{"compound": "plumbous fluoride (PbF2)", "space_group": "No. 136", "method": "r2SCAN", "calculated least direct gap [eV]": 4.32, "measured": "PbF2 (Fm-3m): band gap 5.84 eV (298 K, reflectance)"}
{"compound": "As2 B1 Ga1", "space_group": "No. 122", "method": "HSE06", "calculated least direct gap [eV]": 1.61}
{"compound": "B1 C2 Sr1", "space_group": "No. 62", "method": "HSE06", "calculated least direct gap [eV]": 1.55}
{"compound": "C15H7N5Se", "space_group": "No. 4", "method": "HSE06", "calculated least direct gap [eV]": 1.08}
{"compound": "Bi1 Li3 Mg1 Te1", "space_group": "No. 160", "method": "HSE06", "calculated least direct gap [eV]": 1.84}
{"compound": "nickelic oxide (Ni2O3)", "space_group": "No. 148", "method": "r²SCAN+U", "calculated least direct gap [eV]": 0.73}
{"compound": "Be1 O5 Zn4", "space_group": "No. 33", "method": "r2SCAN", "calculated least direct gap [eV]": 2.01}
{"compound": "As2 Pd1 S4", "space_group": "No. 14", "method": "r²SCAN+rVV10", "calculated least direct gap [eV]": 1.14}